DFT-LDA predicts that triclinic C₁₄H₆Mn₂O₆ (P1̄) (at 1.5 GPa) has a calculated band gap of 2.38 eV.

SG4 predicts that tetragonal AgIn₃N₂Se₂ (P4̄m2) has a density of states within about 0.2 eV of the Fermi level of 0.175 states/eV per atom.

DFT-LDA gives rhombohedral Te₃Ti₂ (R3̄) a density of states within about 0.2 eV of the Fermi level of 0.771 states/eV per atom.

RPA@PBEsol predicts that cubic AgAlPtRh (F4̄3m) (remark: doubtful: it includes the strain energy of another functional's geometry) has a formation energy of -0.24 eV per atom.

r2SCANh predicts that calcium ferrite-type CaAl₂O₄ has a calculated smallest direct gap of 6.433 eV.

DFT (PBEsol) gives trigonal Al₂MnNi₃ (P3̄m1) a density of states within about 0.4 eV of the Fermi level of 0.597 states/eV per atom, a spin polarisation near the Fermi level of -22.38 % and a largest spin moment on one atom of 3.240 μB.

r2SCAN+rVV10 predicts that Ta2Sn3S6Se4 (P3m1) (at 1.5 GPa) has a volume of 21.9 Å³ per atom.

As measured, Bi2Se3 (rhombohedral tetradymite, R-3m) has a band gap of 0.22 eV (10 K, luminescence). PBEsol+D3(BJ) predicts that orthorhombic Bi2Se3 (Pnma) has a calculated band gap of 0.95 eV.

r2SCAN meta-GGA gives BaGaBO4 (Pnma) a volume of 12.5 Å³ per atom.

PET-OMat-S (machine-learned potential) predicts that Cd3ZnSe2Te2 (R3m) has a shear modulus (Hill average) of 15.44 GPa, a Young's modulus (Hill average) of 41.09 GPa, an elastic constant C11 of 64.85 GPa, an elastic constant C12 of 29.80 GPa, an elastic constant C13 of 25.64 GPa and an elastic constant C33 of 72.01 GPa.

HSE06 hybrid DFT predicts that trigonal BeCd₃Se₆Zn₂ (P3m1) has a formation energy of -0.75 eV per atom.

r2SCAN+SOC gives trigonal Nb₂Pd₃S₈ (P3̄m1) (remark: doubtful) a hole mass (harmonic mean over directions) of 2.737 m_e.